{"formula": "magnesium zirconium telluride MgZrTe2", "sg": "No. 194", "case": "at a pressure of 0.5 GPa", "xc": "PBEsol", "remark": "doubtful: the gap is so narrow that the bands may be inverted", "average electron effective mass [m_0]": 0.59}
{"formula": "titanite-type CaSi2O5", "sg": "C2/c", "xc": "HSE06", "crystallographic density D_x [g/cc]": 3.634, "mean nearest-neighbour distance [Å]": 1.730, "a-axis length [Å]": 6.372, "lattice parameter b [Å]": 8.391, "unit-cell edge length c [Å]": 6.576, "angle β between the conventional lattice vectors a and c [°]": 113.6, "observed": "a = 6.342 Å (single crystal, single-crystal X-ray diffraction at room pressure, on the paper's own axes)"}
{"formula": "lanthanum scandium tungsten oxide LaScWO6", "sg": "No. 149", "xc": "HSE06", "volume [Å³/atom]": 13.9}
{"formula": "Nb-Fe-Ni compound Nb2Fe3Ni", "sg": "No. 166", "case": "ferromagnetic alignment", "xc": "LDA (VWN)", "DOS near E_F (about ±0.2 eV) [states/eV per atom]": 1.071, "spin polarisation of the electronic states near the Fermi level [%]": 27.28, "maximum site-projected spin moment [Bohr magnetons]": 1.007}
{"formula": "HP1-SiS2", "sg": "P21/c", "case": "-3.6% uniaxial strain along [001]", "xc": "HSE06+BSE", "exciton binding energy (lowest direct state) [eV]": 0.711, "index of refraction n at a wavelength of 589 nm accounting for electron-hole attraction": 2.337}
{"formula": "Sn3S4Se2", "case": "2D slab, under an in-plane biaxial strain of +0.75%", "xc": "HSE06@PBE", "ionization potential [eV]": 6.76}
{"formula": "urea (CH4N2O)", "sg": "No. 113", "case": "at a pressure of 4 GPa", "xc": "HSE06+D3", "average electron effective mass [m_0]": 0.78}
{"formula": "Pb3ZnS4", "sg": "P-43m", "case": "on the lattice of Pb3ZnSe4", "xc": "HSEsol", "calculated minimum direct energy gap [eV]": 2.010, "median of the optical transition energies [eV]": 4.711}
{"formula": "potassium zirconium tantalum oxide K2ZrTaO6", "sg": "No. 225", "case": "ε_biax = +1.5% in the (001) plane", "xc": "TM", "DOS near E_F (about ±0.2 eV) [states/eV per atom]": 0.536}
{"formula": "InSnSe", "sg": "R-3m", "xc": "SevenNet-l3i5+D3(BJ) (machine-learned potential)", "single-crystal elastic constant C44 [GPa]": 8.08, "Poisson's ratio ν_H in the Hill approximation": 0.348}
{"formula": "FeCo2Ni", "sg": "I-4m2", "xc": "LDA", "compression modulus [GPa]": 246}
{"formula": "In2SbAs", "sg": "P-4m2", "case": "-1% uniaxial strain along [110]", "xc": "PBEsol", "volume [Å³/atom]": 31.3}
{"formula": "Mo3NbCN3", "sg": "No. 156", "case": "ε_biax = +1.6% in the (0001) plane", "xc": "LDA", "DOS near E_F (about ±0.2 eV) [states/eV per atom]": 0.361}
{"formula": "CuAuAs2O2Se2", "sg": "No. 115", "xc": "HSE06", "DOS near E_F (about ±0.2 eV) [states/eV per atom]": 0.074}
{"formula": "Ta2TiGe3C6", "sg": "P3m1", "xc": "WC", "DOS near E_F (about ±0.4 eV) [states/eV per atom]": 0.303}
{"formula": "VSiP", "sg": "P4/nmm", "xc": "GAM", "single-crystal elastic constant C33 [GPa]": 514.5, "single-crystal elastic constant C44 [GPa]": 101.2, "Poisson's ratio ν_H in the Hill approximation": 0.205, "polycrystalline P-wave velocity [km/s]": 8.787, "transverse sound velocity v_t of the polycrystalline aggregate [km/s]": 5.349, "Debye characteristic temperature from elastic data [K]": 770.9}